Simulation summary

- scandium zirconium oxide (Sc₂ZrO₅) [Cmcm]: DFT-HSE06 computed band gap 6.21 eV
- As3 Cd2 P1 [C2]: DFT-HSE06 computed band gap 1.07 eV
- UCdPN [P4/nmm]: DFT-HSE06 computed band gap 0.51 eV
- Hf1 S1 Se2 [P2₁/m]: vdW-DF-cx computed band gap 0.15 eV
- platinum telluride (Pt₅Te₆) [R3̄m]: r2SCAN+D4 computed band gap 0.00 eV
- Bi14 O26 Se2 Te5 [Fmm2]: r2SCAN+rVV10 computed band gap 1.06 eV
- Mn1 P5 Si1 [P1̄]: DFT-HSE06 computed band gap 1.14 eV
- silver(I) iodide-IV: optB86b-vdW computed band gap 1.20 eV [lab value: AgI (phase not stated): band gap = 2.8 eV (298 K)]
- SrPtAg₄ intermetallic [P6̄m2]: DFT-PBEsol computed band gap 0.00 eV
- Ti2NbCN2 [R3m]: DFT-r2SCAN computed band gap 0.00 eV
- Cd3Te2S [P31m]: G0W0 with spin-orbit coupling computed band gap 1.18 eV
- Al1 C4 N1 Si4 [Pmc2₁]: an optimally tuned hybrid computed band gap 3.74 eV
- Cd1 Cu2 S2 Se2 Si1 [C2]: DD-RSH-CAM with spin-orbit coupling computed band gap 2.39 eV
- cobalt silicide (Co₃Si₈) [Pm3̄m]: DFT-r2SCAN computed band gap 0.00 eV
- Zn5Ga12O2N14 [Pnnm]: DFT-r2SCAN computed band gap 1.22 eV
- MgSnN₂ (magnesium tin nitride) [P4̄m2]: DFT-HSE06 computed band gap 2.02 eV [lab value: MgSnN2 (alloy, Fm-3m): band gap = 2.3 eV]